Simulation summary

Formula	Symmetry	Case	Method	Remark	Result	expt.
tetragonal C3 Nb2 Ta1 (001) surface	I4/mmm, no. 139	20.2 Å film	WC	doubtful: it includes the strain energy of another functional's geometry	E_surf 1.7 J/m2	-
Ga1 N1 (10-10) surface	-	5.6 Å film	PBE	-	mean nearest-neighbour (NN) spacing 1.859 Å; slab thickness d between the centres of the outermost atoms 3.681 Å; minimum interatomic distance 1.834 Å	-
L12 Pd3Fe (111) surface	-	6.7 Å film	MACE-MPA-0 (machine-learned potential)	-	E_surf 1.4 J/m2	-
orthorhombic Co1 F4 Mg1 (010) surface	Cmmm, no. 65	13.2 Å film	PBEsol	-	net magnetic moment μ 0.5 μ_B/atom	-
orthorhombic Hf1 O4 Si1	Pmn21, no. 31	-	PBEsol	-	formation energy -3.0 eV per atom	Hf1 O4 Si1 (hafnon (zircon structure), I41/amd): formation enthalpy -2050.6 kJ/mol (298 K, drop solution calorimetry)
rhombohedral N2 Si1 Zn1 (11-20) surface	R3m, no. 160	7.7 Å film	HSE06@PBE	-	CBM depth below vacuum 4.0 eV	-
monoclinic Cl4 Zr1	P2/c, no. 13	-	PBE+D3(BJ)	doubtful	atomic volume 27 Å³/atom	volume 27.82 Å³/atom (diffraction)
In4NP2As	R3m	(11-20) surface, 6.1 Å film	LDA	doubtful: it includes the strain energy of another functional's geometry	E_surf 0.7 J/m2	-
Ni1 Pt2	-	film, in (0001) orientation,, about 13 Å thick ({111} on the underlying cubic axes), with Rh for the outermost Pt	PBE	-	density of electronic states g(E) within roughly 0.2 eV on either side of the Fermi level 1.301 states/eV per atom; DOS spin polarization near EF -29.10 %; largest on-site spin moment 0.976 Bohr magnetons	-
L12 MnNi3	Pm-3m	-	MEAM (force field)	-	atomic volume 11 Å³/atom	volume 11.60 Å³/atom (diffraction)
CoWP	Pnma	(001) surface, 10.1 Å film	PBE	-	density of electronic states g(E) within roughly 0.2 eV on either side of the Fermi level 0.653 states/eV per atom	-
trigonal Ga2 Se1 Te1	P3m1, no. 156	2D sheet, 3 layers	MACE-MPA-0+D3(BJ) (machine-learned potential)	-	energy of cleavage 0.4 J/m2	-
monoclinic Hf2 S6 Sn1	C2/m, no. 12	2D sheet, 1 layer	r²SCAN	-	IP 6.9 eV	-
tetragonal Mo1 Ni1 (101) surface	P4/mmm, no. 123	8.6 Å film	vdW-DF-cx	-	E_vac − EF 4.7 eV	-
trigonal Hf1 Mn8 Zr3	P3m1, no. 156	-	PBEsol	doubtful: the cells may be in different spin or electronic states, so their differences needn't come from the stated change	mixing enthalpy with respect to P63/mmc ZrMn2 and P63/mmc HfMn2 0.648 meV atom⁻¹	-
orthorhombic Ga2 In1 N3 (100) surface	Cmc21, no. 36	14.9 Å film	HSE06@PBE	-	IP 6.8 eV	-
trigonal Ca1 F6 Sr2	P-3m1, no. 164	-	HSE06@PBE	-	calculated energy gap 9.3 eV	-
Au	-	-	RPBE	-	density of electronic states g(E) within roughly 0.4 eV on either side of the Fermi level 0.309 states/eV per atom; G_VRH 17.75 GPa; isotropic Young's modulus in the Voigt–Reuss–Hill (VRH) scheme 50.61 GPa; stiffness matrix element C11 124.3 GPa; stiffness matrix element C12 107.2 GPa; stiffness matrix element C44 28.76 GPa	shear modulus 27 GPa (fcc), Young's modulus 80 GPa, C11 186 GPa (fcc), C12 157 GPa (fcc), C44 42 GPa (fcc)
cubic In (111) surface	Im-3m, no. 229	6.4 Å film	PBEsol	-	E_vac − EF 4.0 eV	In (tetragonal, In type, I4/mmm): work function 4.08 eV
rhombohedral Hg1 S1 Se1 Zn1	R3m, no. 160	neutral Hg_S defect, 28-atom cell	MS2	-	calculated maximum gap around the Fermi energy 0.606 eV; calculated highest occupied to lowest unoccupied eigenvalue gap 0.606 eV	-
monoclinic Bi2 Sb1 Sc1 Se2 Te4	Pm, no. 6	2D sheet, 1 layer	PBE+D3(BJ)	-	calculated energy gap 0.9 eV	-
rock salt ScN (110) surface	Fm-3m, no. 225	6.3 Å film	revPBE	-	IP 2.9 eV	-
hexagonal Nb1 Se2	P63/mmc, no. 194	-	optB88-vdW	-	density of electronic states g(E) within roughly 0.2 eV on either side of the Fermi level 0.949 states/eV per atom	-
Li2HOI	Pnma	-	PW91	doubtful: it includes the strain energy of another functional's geometry	formation energy -1.5 eV per atom	-
Bi2Te2S	-	sheet	HSE06	-	CBM depth below vacuum 4.5 eV	-
tetragonal Ge1 S2 Si1 Zr2	P-4m2, no. 115	neutral v_Ge defect, 24-atom cell	PBE	-	calculated highest occupied to lowest unoccupied eigenvalue gap 0.000 eV	-
HfTiGe2O8	Immm	-	r²SCAN	-	CBM effective mass 0.56 m0	-
InGa2PAs2	P3m1	Cd substituting for In, 1 in 4	PBE	-	substitution energy E_sub 0.5 eV	-
monoclinic Al1 Ga5 P6	Cm, no. 8	-	revTPSS	-	calculated energy gap 1.5 eV	-
La2RuMnSi2	P-4m2	-	MACE-MPA-0 (machine-learned potential)	-	atomic volume 21 Å³/atom	-
Bi1 Sb2 Sc1 Se6	-	Mn_Sc defect in a sheet, 1 in 4	r²SCAN	doubtful	IP 6.0 eV	-
cubic Al3 Ga1 N4	P-43m, no. 215	neutral v_N defect, 32-atom cell	PBEsol	-	average outward relaxation of the first-neighbor shell around the defect -0.026 Å; maximum host-atom displacement 0.059 Å	-